{"compound": "SnAuNi2", "space_group": "Cmcm, orthorhombic", "system": "+2.4% uniaxial strain parallel to [100]", "method": "PW91", "density of states within about 0.2 eV of the Fermi energy [states/eV per atom]": 0.530}
{"compound": "Nb2HfN3", "space_group": "C2/m, monoclinic", "method": "SCAN", "density of states within about 0.4 eV of the Fermi energy [states/eV per atom]": 0.288}
{"compound": "Mg14SnSb", "space_group": "Amm2", "system": "+2.4% biaxial strain in the (001) plane", "method": "DFT-PBEsol", "remark": "doubtful", "energy difference ΔE with respect to the unstrained lattice [meV/atom]": 5.822}
{"compound": "Co2VTi", "space_group": "Pmm2, orthorhombic", "method": "DFT-PBE", "d_max from Ti to its first coordination shell [Å]": 3.204}
{"compound": "VS2", "system": "2D sheet, +3% in-plane uniaxial strain perpendicular to the shortest lattice vector", "method": "DFT-PBE", "total magnetic moment per atom [μB per atom]": 0.30}
{"compound": "AlN", "space_group": "F-43m", "experiment": "AlN (P63mc): volume 10.43 Å³/atom (diffraction)", "method": "DFT-r2SCAN", "V/N [Å^3/atom]": 10.4}
{"compound": "Ti3Se4Te2", "space_group": "P-3m1, trigonal", "method": "rev-vdW-DF2", "calculated band gap [eV]": 0.00}
{"compound": "cubic TiSrO3", "space_group": "Pm-3m, cubic", "system": "+2% strain along the [001] axis, no transverse cell relaxation", "experiment": "unstrained TiSrO3 (cubic perovskite, Pm-3m): highest zone-centre phonon 546.1 cm⁻¹ (single crystal, 300 K, FTIR reflectivity)", "method": "DFT-r2SCAN", "remark": "without LO-TO splitting", "highest-frequency Γ mode without LO–TO splitting [1/cm]": 528}
{"compound": "delafossite TaCuN2", "space_group": "R-3m, rhombohedral", "system": "-3% uniaxial strain parallel to [1-100]", "method": "GLLB-SC", "calculated smallest direct gap [eV]": 1.942}
{"compound": "Ge2SiC", "space_group": "P-6m2, hexagonal", "method": "GFN1-xTB (tight binding)", "V/N [Å^3/atom]": 23.9}
{"compound": "MnNa6Te4", "space_group": "P6_3mc, hexagonal", "system": "magnetic ordering: ferromagnetic", "method": "RPBE", "largest single-site spin moment (m_max) [Bohr magnetons]": 4.429}
{"compound": "HfWCr2N4", "space_group": "P3m1, trigonal", "system": "-3% equibiaxial strain in (0001), other strain components zero", "method": "DFT-PBEsol", "remark": "doubtful", "density of states within about 0.4 eV of the Fermi energy [states/eV per atom]": 0.459, "energy difference ΔE with respect to the unstrained lattice [meV/atom]": 44.42, "mean in-plane stress σ∥ (positive = tensile) [GPa]": -26.78}